Calculations on CdI2-type CoBr2 with rev-vdW-DF2 yield a cell parameter a of 3.679 Å, a cell length c of 6.042 Å, a calculated density of 5.128 g/cm³ and a nearest-neighbor distance averaged over all atoms of 2.564 Å. Experimentally, CoBr2 (P-3m1) has a = 3.728 Å (CdI2 type) and a density of 4.91 g/cm³ (hexagonal, 298 K).
Calculations on YScGaN3 (space group P3m1) (biaxial ε_∥ = -1.2%, (0001) plane) with DFT-PBEsol yield a cell parameter a of 3.194 Å, a cell length c of 7.739 Å, a calculated density of 5.966 g/cm³, a nearest-neighbor distance averaged over all atoms of 2.224 Å, a d_min(Y–first shell) of 2.333 Å and a longest Y bond length in the first coordination shell of 2.338 Å.
With PBE+D3(BJ), we obtain for TaWSe4 (space group C2/m) a cell parameter a of 25.93 Å, a length of lattice vector b of 3.355 Å, a cell length c of 5.811 Å, a calculated density of 9.174 g/cm³, a nearest-neighbor distance averaged over all atoms of 2.552 Å and a β angle of the conventional unit cell of 102.9 degrees. Experimentally, W0.50Ta0.50Se2 (alloy, CdCl2 type, R-3m) has a density of 8.999 g/cm³ (powder, X-ray density).
With PBE+D3(BJ), we obtain for AlCl3 (space group C2/m) (-0.5% axial strain in the [010] direction) a cell parameter a of 5.944 Å, a length of lattice vector b of 10.22 Å, a cell length c of 6.183 Å, a calculated density of 2.483 g/cm³, a nearest-neighbor distance averaged over all atoms of 2.326 Å and a d_min(Cl–first shell) of 2.325 Å. In the lab, AlCl3 (C2/m) shows a = 5.914, b = 10.234, c = 6.148 Å (diffraction structure refinement, on the paper's own axes). In the lab, unstrained AlCl3 (C2/m) shows a density of 2.44 g/cm³ (given as relative density).
With DFT-PBEsol, we obtain for Fe2NiB (space group I-4) (biaxial ε_∥ = +0.5%, (001) plane) a cell parameter a of 8.444 Å, a cell length c of 4.131 Å, a calculated density of 8.172 g/cm³, a nearest-neighbor distance averaged over all atoms of 2.099 Å, a d_min(Ni–first shell) of 2.070 Å and a longest Ni bond length in the first coordination shell of 2.652 Å.
Calculations on NbMoSe4 (space group P-6m2) (biaxial ε_∥ = -1.5%, (0001) plane) with rev-vdW-DF2 yield a cell parameter a of 3.326 Å, a cell length c of 13.01 Å, a calculated density of 6.723 g/cm³, a nearest-neighbor distance averaged over all atoms of 2.562 Å, a d_min(Nb–first shell) of 2.583 Å and a longest Nb bond length in the first coordination shell of 2.583 Å.
Calculations on NaFeSn2O6 (space group C2/c) (biaxial ε_∥ = -0.8%, (001) plane) with DFT-r2SCAN (remark: not the ground state) yield a cell parameter a of 11.42 Å, a length of lattice vector b of 8.913 Å, a cell length c of 5.815 Å, a calculated density of 4.980 g/cm³, a nearest-neighbor distance averaged over all atoms of 2.014 Å and a d_min(Fe–first shell) of 2.011 Å.
Calculations on PbCdTe2 (space group C2/m) with DFT-PBE yield a cell parameter a of 14.81 Å, a length of lattice vector b of 4.485 Å, a cell length c of 7.736 Å, a calculated density of 7.533 g/cm³, a nearest-neighbor distance averaged over all atoms of 3.121 Å and a β angle of the conventional unit cell of 99.48 degrees.